rSCAN run on SbAs3Se2Te4 (space group Pm) finished: computed min. direct gap = 0.463 eV
DFT (PBEsol) run on Sn2Ir2Mg (space group Pmmn) finished: cell volume per atom = 18.6 A^3/atom
SCAN run on MgGe2O5 (space group P-1) (remark: doubtful: it includes the strain energy of another functional's geometry) finished: formation energy = -2.16 eV per atom
DFT (PBEsol) run on Ge3SnHf2O9 (space group P4/mmm), at 1.5 GPa finished: reciprocal of the direction-averaged inverse hole effective mass = 1.655 m₀
BEEF-vdW run on Ga5Sc4La (space group P4/mmm) finished: cell volume per atom = 20.5 A^3/atom
AM05 run on Bi2Sn2Mg (space group R-3m) finished: computed energy band gap = 0.00 eV
r2SCAN meta-GGA run on La3GdO (space group P4/mmm) finished: computed energy band gap = 0.00 eV
GAM run on Mo3Ni2AgAl15 (space group Cm) finished: mean density of states in a window of roughly ±0.4 eV centred on EF = 0.491 states/eV per atom
HSE06+D3 run on C4H20Cl6Ir2O6 (space group P-1) finished: cell volume per atom = 11.1 A^3/atom
DFT (PBEsol) run on RbClF (space group I4/mmm) finished: lowest zone-center optical phonon frequency (negative if imaginary) = 45.44 cm^-1, ε∞ (isotropic average) = 2.679, n∞ (orientational average) = 1.637, signed birefringence (nε − nω) = 0.449
r2SCAN meta-GGA run on Zn2Sn2SeTe3 (space group P3m1) finished: reciprocal of the direction-averaged inverse hole effective mass = 0.343 m₀
DFT (PBEsol) run on RhPd3La4 (space group P-1), ordered, space group P1, 50% unlike pairs finished: computed energy band gap = 0.00 eV
DFT (PBEsol) run on Ni2CuSn (space group Ama2), at 4 GPa finished: computed energy band gap = 0.00 eV
PET-OMat-S (machine-learned potential) run on Ni8Co2Ir (space group C2/m), under uniaxial strain of -1% in the [010] direction finished: cell volume per atom = 11.2 A^3/atom
r2SCAN meta-GGA run on FeCo2Ga (space group Fm-3m), +0.8% biaxial strain in the (001) plane finished: cell volume per atom = 11.5 A^3/atom [lab value: unstrained FeCo2Ga (Fm-3m): volume 11.80 Å³/atom (diffraction)]
revM06 run on GaTlF6 (space group R-3), biaxial ε∥ = +3%, (0001) plane finished: computed min. direct gap = 7.215 eV
r²SCAN+rVV10 run on GeBi2Sb2Se7 (space group P3m1) finished: density = 6.578 g/cm³, average nearest-neighbour interatomic distance = 2.836 angstrom, cell length a = 4.067 angstrom, c = 22.68 angstrom, average distance from the Se site to its first coordination shell = 2.908 angstrom
PET-OMat-S (machine-learned potential) run on ZnCr4Mo (space group F-43m) finished: cell volume per atom = 12.9 A^3/atom
CHGNet 0.3.0 (machine-learned potential) run on InZnPO (space group Pmc21), under uniaxial strain of -0.75% in the [100] direction (remark: doubtful: it relaxed to a cell whose proportions differ from the given one's by over 8%) finished: cell volume per atom = 18.6 A^3/atom
r2SCAN meta-GGA run on RuCr3V2 (space group R-3m) finished: formation energy = 0.19 eV per atom
DFT (PBEsol) run on AgSrTeF (space group P4/nmm) finished: cell volume per atom = 21.8 A^3/atom
MS1 run on CoNi (space group R-3m) finished: mean density of states in a window of roughly ±0.2 eV centred on EF = 0.988 states/eV per atom, average Fermi velocity = 3.876 10⁵ m/s, degree of spin polarisation around EF = -71.04 %, maximum spin magnetic moment on a single atom = 1.841 μB, energy difference ΔE with respect to the P4/mmm phase = 67.95 meV per atom [lab value: CoNi (Fm-3m): ordered moment 1.8 μB (for Co, neutron diffraction)]
TPSS run on B2 rhodium aluminide (space group Pm-3m), +2% equibiaxial strain in (110), other strain components zero finished: mean density of states in a window of roughly ±0.2 eV centred on EF = 0.336 states/eV per atom, average Fermi velocity = 4.972 10⁵ m/s, strain energy per atom = 15.06 meV per atom, average in-plane normal stress (+ tensile, − compressive) = 8.646 GPa
HSE06 hybrid DFT run on tungstic oxide (space group Pbcn) (remark: doubtful: the result may have an error that comes from the set-up or the analysis) finished: conduction-band effective mass = 0.39 m₀ [lab value: WO3 (P21/c): electron mass 0.9 m_e (298 K, approximate value)]